DFT results

Crystal, Symmetry, System, measured, Method, Remark, Result
Fe₂OSe, P4/mmm, -, -, rVV10, not the ground state, lowest zone-center optical phonon frequency (negative if imaginary) 54.57 1/cm
tungsten trisulphide, Imma, -, -, PBEsol, -, mean atomic volume 19 Å³/atom
BeZn₃S₄, P3m1, -, -, PBE, -, theoretical bandgap 2.7 eV
AgBeAs, P6₃/mmc, -, -, PET-MAD-S 1.6 (machine-learned potential), -, lowest zone-center optical phonon frequency (negative if imaginary) -61.08 1/cm
AlTaO4, P-4m2, -, -, LDA, -, formation energy from the elements -3.2 eV atom⁻¹
Fe₂Co₂PdNi₃, Pmm2, -, -, PW91, doubtful: it includes the strain energy of another functional's geometry, formation energy from the elements 0.0 eV atom⁻¹
HfVTi₂O₈, Cmmm, +1.6% [100] uniaxial strain, -, PBEsol, -, net spin moment 0.1 μ_B/atom
Ru2Co2Cu3Al7, P4mm, -, -, PET-OMat-S (machine-learned potential), -, mean atomic volume 13 Å³/atom
CdScInO₄, R3m, -, -, RPBE, -, electron effective mass m* 0.25 m₀
titanium mononitride, -, -, "a = 4.23 Å, density 5.42 g/cm³ (fcc, from lattice parameter)", PBE, -, lattice parameter a 4.249 Å; density 5.356 g/cc; average nearest-neighbor distance ⟨dNN⟩ 2.125 Å; shortest center-to-vertex distance in the N coordination polyhedron 2.125 Å; largest N–ligand distance in the first coordination shell 2.125 Å
Cs₂NaAuCl₆, I4/mmm, "+2.4% biaxial strain parallel to (110), zero out-of-plane strain", -, PBE, -, average nearest-neighbor distance ⟨dNN⟩ 2.709 Å; shortest center-to-vertex distance in the Cl coordination polyhedron 2.334 Å; largest Cl–ligand distance in the first coordination shell 2.622 Å
Cs₂LiInCl₆, R-3m, -, "a = 7.318, c = 36.24 Å (diffraction)", PBEsol, -, density 3.653 g/cc; average nearest-neighbor distance ⟨dNN⟩ 2.741 Å; lattice parameter a 7.246 Å; lattice parameter c 36.01 Å; average distance from the In site to its 6 nearest neighbors 2.516 Å